compound  space group  method  atomic volume [A^3/atom]  experimental value
cubic Zr2W2O7  Fd-3m  r²SCAN+U  11.6  -
orthorhombic SnO  Pbca  r²SCAN+rVV10  19.0  SnO (P4/nmm): volume 17.48 Å³/atom (diffraction)
monoclinic Cs2PbGe  C2  r²SCAN+rVV10  44.0  -
La3BiO3  C2/c  r2SCAN meta-GGA  24.8  -
zinc-blende ScN  -  r2SCAN meta-GGA  14.4  ScN (Fm-3m): volume 10.94 Å³/atom (diffraction)
trigonal CaMg2P2  P-3m1  r²SCAN+rVV10  21.3  -
tetragonal Li3Ti5Co3Ni2Ge5  I-4m2  r2SCAN meta-GGA  13.0  -
trigonal Ta4Be2C5  P-3m1  r2SCAN meta-GGA  10.0  -
monoclinic Cs2Rb2Ag2In5GaTe12  C2/c  r2SCAN meta-GGA  39.6  -
orthorhombic Y3InTe6  Cmc21  r2SCAN meta-GGA  33.6  -
rhombohedral ZnIn3S4  R-3m  r2SCAN meta-GGA  26.7  -
orthorhombic HfOBr2  Immm  vdW-DF-cx  24.7  -
orthorhombic MgHg2Se3  Cmc21  r²SCAN+rVV10  27.9  -
monoclinic Na2Ni5CoO12  P2/m  r²SCAN+U  11.3  -
orthorhombic Cs3InSb2  Pnma  r²SCAN+rVV10  44.0  -
cubic Ba4ScNb3O12  Im-3m  r2SCAN meta-GGA  13.9  -
rhombohedral Ba4InSnSb2O12  R-3m  DFT (PBEsol)  14.4  -
tetragonal Ti3Ta5  P-4m2  r2SCAN meta-GGA  17.8  -
rhombohedral Mg3N2  R3m  r2SCAN meta-GGA  12.6  -
monoclinic NO2F  C2/c  r²SCAN+rVV10  12.7  -
triclinic RuP  P-1  r2SCAN meta-GGA  13.5  -
ScSb3Te6  R-3m  r²SCAN+D4  32.7  -
SiO2  I-42d  r2SCAN meta-GGA  14.9  SiO2 (P3221): volume 12.57 Å³/atom (diffraction)
trigonal PS2  P-3m1  optB86b-vdW  18.1  -